DFT results

HfFe<sub>2</sub>ZnO<sub>6</sub> (R3) was studied in PBE0, where its calculated band gap equals 4.40 eV.
Experiment gives NbYO4 (C2/c) a band gap of 4.1 eV (powder, absorption edge and luminescence excitation). Within GW (G0W0@PBE), NbYO<sub>4</sub> (P-4m2) is found to have a calculated band gap of 2.87 eV.
Within HSE06@PBE, SnSi<sub>7</sub>C<sub>8</sub> (P3m1) (strained +2.25% in shear between [11-20] and [0001]) is found to have a calculated band gap of 1.64 eV.
Sn2BiTaO6 (Pmm2) was studied in r2SCANh, where its calculated band gap equals 2.52 eV.
Within DFT (PBEsol), Mo<sub>2</sub>NaO<sub>4</sub> (Fd-3m) (remark: not the ground state) is found to have a calculated band gap of 0.00 eV.
Experimentally, unstrained NbPb2ScO6 (alloy, Pm-3m) has a band gap of 3.2 eV (optical absorption edge). Within DFT (PBEsol), NbPb<sub>2</sub>ScO<sub>6</sub> (Amm2) (-0.5% (001) biaxial strain) is found to have a calculated band gap of 2.65 eV.
Within DFT (PBE), MoTiN (Imma) (+1% strain applied along the [010] axis) is found to have a calculated band gap of 0.00 eV.
Within PBEsol+D3(BJ), Na5Sb5P6H2 (Cm) (+4.5% shear strain between [100] and [010]) is found to have a calculated band gap of 0.37 eV.
When HfTiO4 (orthorhombic, Pbcn) is measured, the optical gap is 3.42 eV (film, annealed, indirect allowed transition, XPS Hf:Ti 0.38:0.62, optical absorption). Within WC, HfTiO4 (Pmmm) (+1.5% uniaxial strain along [010]) is found to have a calculated band gap of 1.91 eV.
Al<sub>4</sub>In<sub>2</sub>N<sub>5</sub>As (P3m1) was studied in DFT (PBE), where its calculated band gap equals 0.00 eV.
As measured, unstrained CdS (hexagonal, P63mc) has a band gap of 2.42 eV. greenockite (CdS) (-1.2% (0001) biaxial strain) was studied in PBE0@PBE, where its calculated band gap equals 2.81 eV.
Within LDA (VWN), MoWSeSTe<sub>2</sub> (P3m1) is found to have a calculated band gap of 0.50 eV.
Measurements on TiCaO3 (Pnma) find a band gap of 3.5 eV (powder). cubic TiCaO<sub>3</sub> (Pm-3m) was studied in hybrid DFT (HSE06), where its calculated band gap equals 3.34 eV.
Measurements on unstrained Al2Te3 (phase not stated) find a band gap of 2.5 eV. Within DFT (LDA), Al<sub>2</sub>Te<sub>3</sub> (R3) (strained +1.5% in shear between [1-100] and [0001]) is found to have a calculated band gap of 0.62 eV.
W2Mo2S7Se (Pm) was studied in r2SCAN0 (remark: doubtful: the k-points may have missed a band edge, or a crossing of bands), where its calculated band gap equals 2.08 eV.
In experiments on unstrained AlP (zincblende, F-43m), the band gap is 2.45 eV (298 K, indirect). Within GW (G0W0@PBE), zinc-blende AlP (F-43m) (-2% biaxial strain in the (110) plane) is found to have a calculated band gap of 2.06 eV.
MoW<sub>2</sub> (P-3m1) (+3% (0001) biaxial strain) was studied in revPBE, where its calculated band gap equals 0.00 eV.
Si<sub>3</sub>CGe<sub>2</sub> (Imm2) (+3% (001) biaxial strain) was studied in DFT (PBEsol), where its calculated band gap equals 0.00 eV.
TaMoS4 (P-6m2) was studied in revPBE, where its calculated band gap equals 0.00 eV.
ZrHf<sub>2</sub>Y (Pmm2) was studied in WC, where its calculated band gap equals 0.00 eV.
CdZnSeTe (P3m1) was studied in PBEsol+D3(BJ), where its calculated band gap equals 0.26 eV.
In the lab, unstrained InCuS2 (I-42d) shows a band gap of 1.53 eV (bulk). chalcopyrite InCuS<sub>2</sub> (I-42d) (-1% (100) biaxial strain) was studied in PBE+D3, where its calculated band gap equals 0.00 eV.
When Al0.5In0.5N (alloy, wurtzite, P63mc) is measured, the optical gap is 2.56 eV (film, sputtered on sapphire, degenerate n-type 10^20-10^21 cm-3, Burstein-Moss shifted). Within GW (G0W0@PBE), AlInN<sub>2</sub> (P3m1) (+0.75% strain applied along the [1-100] axis) is found to have a calculated band gap of 1.80 eV.
K<sub>2</sub>Se (Fm-3m) (with the lattice vectors of K<sub>2</sub>S) was studied in DFT (PBE), where its calculated band gap equals 2.34 eV.